DFT results

Formula  Symmetry  System  Theory  Remark  Result  observed
L12 Ga3Sc  No. 221  -2.25% (111) biaxial strain  PBEsol  -  DOS within ~0.2 eV of E_F 0.421 states/eV per atom; direction-averaged Drude plasma frequency 6.795 eV; in-plane Drude plasma frequency 6.684 eV; Drude plasma frequency for light polarized along c 7.010 eV; bulk resistivity × MFP, directional mean 9.526 10⁻¹⁶ Ω m²; resistivity–mean free path product in the basal plane 10.01 10⁻¹⁶ Ω m²  -
fcc Cu  -  -  PBE  -  bulk modulus K 139 GPa  bulk modulus = 131 GPa
trigonal Al3CuNi  No. 156  -  PBEsol  without LO-TO splitting  ω_max(Γ) 386 cm-1  -
AuAg2Sn  P3m1  -  PBEsol  -  cell volume per atom 18.8 Å^3/atom  -
L21 Ni2SnTi  -  -  PBEsol  -  cell volume per atom 13.8 Å^3/atom  volume = 14.11 Å³/atom (diffraction)
rhombohedral Ni3S2Y2  No. 166  -  r2SCAN  doubtful  DOS within ~0.2 eV of E_F 0.317 states/eV per atom  -
antifluorite Na2Te  -  at p = 2 GPa  r²SCAN+D3(BJ)  -  cell volume per atom 28.5 Å^3/atom  Na2Te (Fm-3m) at ambient pressure: volume = 32.42 Å³/atom (diffraction)
B1 CNb  -  at p = 7.5 GPa  PBEsol  -  dimensionless electron–phonon coupling λ_el-ph 0.749; electronic mean free path at T = 300 K 4.592 nm  CNb (Fm-3m) at ambient pressure: electron–phonon coupling constant = 0.61
rock-salt NaCl  Fm-3m  at 2 GPa  PBEsol  -  a-axis length 5.478 Å; density ρ 2.362 g/cm^3; average nearest-neighbor distance 2.739 Å; minimum distance from Na to its nearest neighbors 2.739 Å; first-shell Na bond distance (max.) 2.739 Å; relative change in volume ΔV/V_0 -6.334 %  NaCl (Fm-3m) at ambient pressure: a = 5.64 Å, density = 2.165 g/cm³ (printed as relative density)
LiTlO2  I41/amd  -  HSE06  -  calculated lowest direct band-gap energy E_dir 2.495 eV  -
zinc blende SZn  No. 216  at p = 5 GPa  revPBE+D3(BJ)  -  orientationally averaged effective hole mass (harmonic average) 0.380 m_0  SZn (zincblende, F-43m) at ambient pressure: hole mass = 0.59 m_e (300 K)
wurtzite ZnTe  P63mc  -3.6% biaxial strain in the (0001) plane  PBEsol  -  frequency of the lowest Γ-point optical mode (negative values denote imaginary frequencies) 34.55 cm-1; average lattice thermal conductivity at 300 K 15.41 W/(m·K); κ_L (⊥ c, 300 K) 15.10 W/(m·K); isotropic average of the lattice thermal conductivity tensor at 300 K in the absence of isotopic disorder 16.16 W/(m·K)  unstrained ZnTe (F-43m): thermal conductivity = 0.18 W/(cm K) (300 K, lattice part)
tetragonal BiGa2P  No. 122  -  HSE06  -  calculated lowest direct band-gap energy E_dir 0.538 eV  -
TiHfCN  P4/mmm  -  PBEsol  -  bulk modulus K 272 GPa  -
trigonal ordered Ga0.5Al0.5P  No. 156  +2% [0001] uniaxial strain  PBEsol  -  strain averaged over the two transverse directions -0.365 %  -
half-Heusler NiSnTi  No. 216  at p = 7.5 GPa  GW (G₀W₀@PBE)  -  calculated band gap E_g 0.73 eV  -